First-principles data

PBEsol gives zinc-blende ZnS in F-43m (at 4.5 GPa) a mean atomic volume of 18.3 Å^3/atom. As measured, ZnS (F-43m) at ambient pressure has a volume of 19.09 Å³/atom (diffraction).
optB88-vdW predicts that TiTaW2 in P4mm has a mean atomic volume of 16.6 Å^3/atom.